Calculated properties

SCAN run on Al8RuFe3Ti4 [#215] finished: mh* (harmonic average over directions) = 0.731 m₀
r²SCAN run on Mg2Ir2Al [Immm], neutral Mg vacancy, 30-atom cell, from the pure elements finished: formation energy = 3.28 eV
WC run on ZnCaSr4(101) [#123], film thickness 11.5 Å finished: density of states N(E) averaged over approximately EF ± 0.2 eV = 1.432 states/eV per atom
r2SCAN+SOC run on RhRuZr4(101) [#123], film thickness 12.5 Å finished: work function φ = 3.01 eV
GGA-PBEsol run on ordered Sn0.5Ge0.25Si0.25(001) [#11], 20.9 Å thick hydrogen-passivated film finished: theoretical minimum vertical band gap = 0.221 eV
mBEEF run on AuMoV2 [#123], neutral vacant vanadium site, periodic cell with 32 atoms finished: density of states N(E) averaged over approximately EF ± 0.4 eV = 1.055 states/eV per atom
SevenNet-0 (machine-learned potential) run on V3Ru2Fe2 [R-3m] finished: single-crystal elastic constant C44 = 28.80 GPa, Hill-averaged Poisson ratio = 0.409, longitudinal sound speed in the polycrystalline material = 5.554 km s⁻¹, transverse acoustic velocity vT in polycrystalline form = 2.179 km s⁻¹, elastic-constant Debye temperature TD = 316.4 K
HSE run on NbOBr2, ultrathin sheet finished: cell parameter a = 3.895 Å, length of lattice vector b = 7.016 Å, thickness d from the bottommost to the topmost atom = 4.176 Å
r²SCAN run on Co3TbB2 [#191] finished: density of states N(E) averaged over approximately EF ± 0.4 eV = 0.562 states/eV per atom, spin polarisation near the Fermi level = -38.43 %, maximum atom-resolved spin moment = 6.014 μ_B [experiment: ordered moment 5.4 μB (for Tb, neutron scattering)]
GGA-PBEsol run on Zn3Pt3PdSc2 [#8] finished: volume per atom = 15.2 A^3/atom
r²SCAN run on Co4NbZr [#216], neutral vacant Nb site, 24-atom host supercell, chemical potentials taken from the elemental phases finished: formation energy = 1.06 eV
HSE run on Ir3Ru [#12] finished: density of states N(E) averaged over approximately EF ± 0.4 eV = 0.701 states/eV per atom
GGA-PBEsol run on MnFe2Ni3 [Amm2], (110) surface, 6.1 Å film finished: surface energy σ = 2.69 J m-2
GGA-PBEsol run on Mo5W2 [#139], neutral antisite W on the Mo sublattice (next to 8 Mo), supercell of 35 atoms, under molybdenum-rich conditions finished: formation energy = 0.02 eV
MACE-MPA-0 (machine-learned potential) run on Ga2IrTi5 [#139] finished: ΔHf = -0.49 eV per atom
r2SCAN+rVV10 run on Zr2Si [#140], substitutional Pd on the Si site, on 1 of 8 sublattice sites finished: substitution energy = 1.60 eV